Simulation summary

* chalcopyrite AgAlSe2 in I-42d: r²SCAN effective hole mass m$_h$* along the direction of largest mass 1.45 m_0, density of states effective mass of holes m$_{dh}$ 1.68 m_0, splitting between the top two valence bands at the VBM 0.27 eV, smallest separation ΔE$_{min}$ to the next band for near-edge hole states 0.20 eV
* GaAlSe3 in Cc: r2SCAN+rVV10 effective hole mass m$_h$* along the direction of largest mass 8.14 m_0, splitting between the top two valence bands at the VBM 0.22 eV, closest approach in energy of the next band to the lowest conduction band in the vicinity of the CBM 0.57 eV, smallest separation ΔE$_{min}$ to the next band for near-edge hole states 0.13 eV
* cubic indium phosphide in #216: r2SCAN+rVV10 effective hole mass m$_h$* along the direction of largest mass 0.47 m_0, splitting between the top two valence bands at the VBM 0.00 eV, closest approach in energy of the next band to the lowest conduction band in the vicinity of the CBM 3.20 eV, smallest separation ΔE$_{min}$ to the next band for near-edge hole states 0.00 eV; vs observed: hole mass 0.4 m_e (sphalerite)
* CaBi$_2$Br$_2$ in #164: r2SCAN+rVV10 (remark: or more) effective hole mass m$_h$* along the direction of largest mass 50 m_0
* β-bismuth monoiodide: r2SCAN+rVV10 effective hole mass m$_h$* along the direction of largest mass 10.48 m_0, splitting between the top two valence bands at the VBM 0.50 eV, closest approach in energy of the next band to the lowest conduction band in the vicinity of the CBM 0.33 eV, smallest separation ΔE$_{min}$ to the next band for near-edge hole states 0.31 eV, mean effective mass m* of the heavier charge carrier 0.78 m_0
* NaZnAs in Pca21: r²SCAN effective hole mass m$_h$* along the direction of largest mass 1.44 m_0, splitting between the top two valence bands at the VBM 0.41 eV, closest approach in energy of the next band to the lowest conduction band in the vicinity of the CBM 0.25 eV, smallest separation ΔE$_{min}$ to the next band for near-edge hole states 0.03 eV, mean effective mass m* of the heavier charge carrier 0.53 m_0
* K5Au2AsO4 in P-42m: r2SCAN+rVV10 (remark: or more) effective hole mass m$_h$* along the direction of largest mass 50 m_0
* orthorhombic germanium monosulfide in #62: r2SCAN+rVV10 effective hole mass m$_h$* along the direction of largest mass 1.82 m_0, splitting between the top two valence bands at the VBM 0.95 eV, closest approach in energy of the next band to the lowest conduction band in the vicinity of the CBM 0.00 eV, smallest separation ΔE$_{min}$ to the next band for near-edge hole states 0.56 eV, energy separation between the CBM and the opposite-spin conduction band edge 0.00 eV, depth of the highest opposite-spin valence state below the valence band maximum 0.00 eV; vs observed: hole mass 2.44 m_e (orthorhombic layered, along c, 77 K, ARPES)
* InTaO3 in R-3: r2SCAN+rVV10 effective hole mass m$_h$* along the direction of largest mass 0.81 m_0, splitting between the top two valence bands at the VBM 3.00 eV, closest approach in energy of the next band to the lowest conduction band in the vicinity of the CBM 0.27 eV, smallest separation ΔE$_{min}$ to the next band for near-edge hole states 3.00 eV, mean in-plane effective mass of holes m$_h$* 0.34 m_0
* double perovskite Cs2NaSbCl6: r²SCAN effective hole mass m$_h$* along the direction of largest mass 2.694 m_0, splitting between the top two valence bands at the VBM 1.48 eV, mean effective mass m* of the heavier charge carrier 2.69 m_0
* ZrSnN2 in R3m: r²SCAN effective hole mass m$_h$* along the direction of largest mass 2.43 m_0, splitting between the top two valence bands at the VBM 1.31 eV, closest approach in energy of the next band to the lowest conduction band in the vicinity of the CBM 2.07 eV, smallest separation ΔE$_{min}$ to the next band for near-edge hole states 0.90 eV
* alpha-bismuth monobromide: r2SCAN+rVV10 effective hole mass m$_h$* along the direction of largest mass 2.57 m_0, splitting between the top two valence bands at the VBM 0.10 eV, closest approach in energy of the next band to the lowest conduction band in the vicinity of the CBM 0.01 eV, smallest separation ΔE$_{min}$ to the next band for near-edge hole states 0.03 eV, mean effective mass m* of the heavier charge carrier 0.62 m_0, electron–hole directional contrast 5.0
* manganese(III) chloride in #144: r2SCAN+rVV10 effective hole mass m$_h$* along the direction of largest mass 2.47 m_0, splitting between the top two valence bands at the VBM 0.50 eV, closest approach in energy of the next band to the lowest conduction band in the vicinity of the CBM 0.08 eV, smallest separation ΔE$_{min}$ to the next band for near-edge hole states 0.31 eV
* LiSrSb in #62: r²SCAN effective hole mass m$_h$* along the direction of largest mass 0.80 m_0, splitting between the top two valence bands at the VBM 0.15 eV, closest approach in energy of the next band to the lowest conduction band in the vicinity of the CBM 0.45 eV, smallest separation ΔE$_{min}$ to the next band for near-edge hole states 0.10 eV, mean m* of the heavier charge carrier (r²SCAN) 0.44 m_0
* BaSrO$_2$ in #59: r²SCAN (remark: or more) effective hole mass m$_h$* along the direction of largest mass 50 m_0
* SrP in P-62m: r²SCAN effective hole mass m$_h$* along the direction of largest mass 0.909 m_0, splitting between the top two valence bands at the VBM 0.00 eV, n-type N$_v$*K* 1.9
* RhPoBr in #12: r2SCAN+rVV10 effective hole mass m$_h$* along the direction of largest mass 2.14 m_0, splitting between the top two valence bands at the VBM 0.49 eV, closest approach in energy of the next band to the lowest conduction band in the vicinity of the CBM 0.37 eV, smallest separation ΔE$_{min}$ to the next band for near-edge hole states 0.32 eV, average in-plane electron effective mass 0.36 m_0
* RbTaS3 in P63mc, no. 186: r2SCAN+rVV10 effective hole mass m$_h$* along the direction of largest mass 1.35 m_0, splitting between the top two valence bands at the VBM 0.66 eV, closest approach in energy of the next band to the lowest conduction band in the vicinity of the CBM 1.47 eV, smallest direct gap between the top two valence bands near the band edge 0.51 eV
* BaAgP in #194: r2SCAN+rVV10 effective hole mass m$_h$* along the direction of largest mass 0.948 m_0, splitting between the top two valence bands at the VBM 0.00 eV, electron DOS effective mass m*$_{DOS}$ (limited) 1.11 m_0
* SrMnZnAs$_2$ in #156: r²SCAN effective hole mass m$_h$* along the direction of largest mass 0.82 m_0, splitting between the top two valence bands at the VBM 0.28 eV, closest approach in energy of the next band to the lowest conduction band in the vicinity of the CBM 0.21 eV, smallest separation ΔE$_{min}$ to the next band for near-edge hole states 0.22 eV
* ScSn$_2$SbO$_8$ in #3: r²SCAN effective hole mass m$_h$* along the direction of largest mass 19.24 m_0, splitting between the top two valence bands at the VBM 0.18 eV, closest approach in energy of the next band to the lowest conduction band in the vicinity of the CBM 2.70 eV, smallest separation ΔE$_{min}$ to the next band for near-edge hole states 0.06 eV
* GeIBr in Pmmn: r²SCAN effective hole mass m$_h$* along the direction of largest mass 1.14 m_0, splitting between the top two valence bands at the VBM 0.15 eV, closest approach in energy of the next band to the lowest conduction band in the vicinity of the CBM 0.00 eV, smallest separation ΔE$_{min}$ to the next band for near-edge hole states 0.00 eV, r²SCAN mean in-plane hole mass 0.31 m_0
* RhI$_2$Cl in #12: r2SCAN+rVV10 effective hole mass m$_h$* along the direction of largest mass 3.08 m_0, splitting between the top two valence bands at the VBM 0.53 eV, closest approach in energy of the next band to the lowest conduction band in the vicinity of the CBM 0.18 eV, smallest separation ΔE$_{min}$ to the next band for near-edge hole states 0.28 eV, electron effective mass along the lightest in-plane direction 1.08 m_0, in-plane electron effective mass anisotropy ratio (max/min) 1.3
* KCuP2Se5 in P21/c: r2SCAN+rVV10 effective hole mass m$_h$* along the direction of largest mass 5.63 m_0, splitting between the top two valence bands at the VBM 0.14 eV, closest approach in energy of the next band to the lowest conduction band in the vicinity of the CBM 0.00 eV, smallest separation ΔE$_{min}$ to the next band for near-edge hole states 0.00 eV, energy separation between the CBM and the opposite-spin conduction band edge 0.00 eV, depth of the highest opposite-spin valence state below the valence band maximum 0.00 eV
* BaCrTe2 in Cmcm: r2SCAN+rVV10 effective hole mass m$_h$* along the direction of largest mass 0.94 m_0, splitting between the top two valence bands at the VBM 0.14 eV, closest approach in energy of the next band to the lowest conduction band in the vicinity of the CBM 0.32 eV, smallest separation ΔE$_{min}$ to the next band for near-edge hole states 0.00 eV
* Ca2Fe2N3 in C2/m: r²SCAN effective hole mass m$_h$* along the direction of largest mass 4.34 m_0, splitting between the top two valence bands at the VBM 0.71 eV, closest approach in energy of the next band to the lowest conduction band in the vicinity of the CBM 0.05 eV, smallest separation ΔE$_{min}$ to the next band for near-edge hole states 0.56 eV, energy separation between the CBM and the opposite-spin conduction band edge 0.00 eV, depth of the highest opposite-spin valence state below the valence band maximum 0.00 eV
* rocksalt barium oxide in #225: r²SCAN effective hole mass m$_h$* along the direction of largest mass 1.05 m_0, splitting between the top two valence bands at the VBM 0.23 eV, closest approach in energy of the next band to the lowest conduction band in the vicinity of the CBM 4.11 eV, smallest separation ΔE$_{min}$ to the next band for near-edge hole states 0.14 eV
* Tl$_2$SnAs$_2$Se$_6$ in #147: r²SCAN effective hole mass m$_h$* along the direction of largest mass 1.49 m_0, splitting between the top two valence bands at the VBM 0.33 eV, closest approach in energy of the next band to the lowest conduction band in the vicinity of the CBM 1.10 eV, smallest separation ΔE$_{min}$ to the next band for near-edge hole states 0.06 eV
* AlGeTe in #166: r2SCAN+D4 effective hole mass m$_h$* along the direction of largest mass 1.16 m_0, density of states effective mass of holes m$_{dh}$ 0.60 m_0, splitting between the top two valence bands at the VBM 0.47 eV, smallest separation ΔE$_{min}$ to the next band for near-edge hole states 0.37 eV, heaviest directional mass among electrons and holes 1.16 m_0
* TiIrBi in #216: r2SCAN+rVV10 effective hole mass m$_h$* along the direction of largest mass 0.88 m_0, splitting between the top two valence bands at the VBM 0.00 eV, closest approach in energy of the next band to the lowest conduction band in the vicinity of the CBM 0.38 eV, smallest separation ΔE$_{min}$ to the next band for near-edge hole states 0.00 eV, mean effective mass m* of the heavier charge carrier 0.88 m_0
* CaInCl$_4$ in #12: r2SCAN+rVV10 effective hole mass m$_h$* along the direction of largest mass 6.03 m_0, splitting between the top two valence bands at the VBM 2.38 eV, closest approach in energy of the next band to the lowest conduction band in the vicinity of the CBM 2.11 eV, smallest separation ΔE$_{min}$ to the next band for near-edge hole states 2.21 eV, mean in-plane effective mass of holes m$_h$* 1.71 m_0
* CuCd$_2$I$_5$ in #63: r2SCAN+rVV10 (remark: or more) effective hole mass m$_h$* along the direction of largest mass 50 m_0